Simulation summary

Task: estimate the PBEsol result for ScFeIn (I4mm).
Answer: volume 17 Å³/atom

Task: estimate the r2SCAN+SOC result for CoPd3Si8 (Cmmm).
Answer: volume 15 Å³/atom

Task: estimate the PET-OMat-S (machine-learned potential) result for Ca2NiPtN (P4/mmm).
Answer: volume 18 Å³/atom

Q: What does PBEsol give for hcp Cu (P6_3/mmc)?
A: The volume is 11 Å³/atom.
In experiments on Cu (Fm-3m), the volume is 11.81 Å³/atom (diffraction).

Task: estimate the HSE06 result for LaNiB2 (Amm2).
Answer: volume 15 Å³/atom

Q: What does r²SCAN give for Cs2ZrBr5I (I4mm) (-1.6% isotropic strain within the (100) plane)?
A: The volume is 38 Å³/atom.

Q: What does vdW-DF2 give for AgSnSb (F-43m)?
A: The volume is 30 Å³/atom.

Task: estimate the PBEsol result for CaCu2SiS4 (I-42m).
Answer: volume 19 Å³/atom

Q: What does LDA give for SrSnTe2 (R-3m)?
A: The volume is 33 Å³/atom.

Task: estimate the BLYP result for Li2Cu2TiS4 (I-42m).
Answer: volume 21 Å³/atom

Task: estimate the PET-MAD-S 1.6 (machine-learned potential) result for ZnZrF6 (R-3).
Answer: volume 15 Å³/atom

Q: What does AM05 give for Ni2PdCu3P6 (R-3)?
A: The volume is 14 Å³/atom.